Q: What does rVV10 give for orthorhombic PtCe (Cmcm)?
A: The spin magnetic moment μS on the cerium atom is 0.65 Bohr magnetons.

Q: What does DFT-HSE06 give for C15 Mo2Zr?
A: The cell volume per atom is 18.0 Å³ per atom.
In the lab, Mo2Zr (Fd-3m) shows a volume of 18.15 Å³/atom (diffraction).

Task: estimate the PBE+U result for orthorhombic FeHoO3 (Pnma) (remark: 4f moments left out).
Answer: spin magnetic moment μS on the iron atom 3.83 Bohr magnetons
Experiment gives it an ordered moment of 4.6 μB (for Fe, neutron diffraction).

Q: What does B3LYP give for wakefieldite (VYO4) (remark: without LO-TO splitting)?
A: The highest-frequency Γ mode without LO–TO splitting is 914 cm-1.
Experimentally, it has a highest zone-centre phonon of 891.1 cm⁻¹ (Raman).

Q: What does RPBE give for tetragonal Fe2As (P4/nmm)?
A: The cell volume per atom is 13.8 Å³ per atom.
In experiments on Fe2As (P4/nmm), the volume is 13.10 Å³/atom (diffraction).

Task: estimate the r2SCANh result for WCl6 (R-3).
Answer: cell volume per atom 27.9 Å³ per atom
Experimentally, it has a volume of 25.50 Å³/atom (diffraction).

Q: What does optB88-vdW give for hcp Tm?
A: The compressional wave velocity vp is 3.07 km s⁻¹, the transverse sound velocity vt is 1.81 km s⁻¹ and the Debye temperature θD is 193 K.
Experimentally, it has a longitudinal speed of sound of 3.02 km/s, a transverse speed of sound of 1.77 km/s and a Debye temperature of 200 K (low-temperature limit).

Q: What does rev-vdW-DF2 give for monoclinic LaPO4?
A: The a-axis length is 6.511 angstrom, the length of lattice vector b is 7.091 angstrom, the c lattice constant is 8.296 angstrom and the ∠(a, c) is 126.49 °.
Measurements on it find a = 6.839, b = 7.075, c = 6.508 Å (monazite, P21/n setting, powder XRD, on the paper's own axes).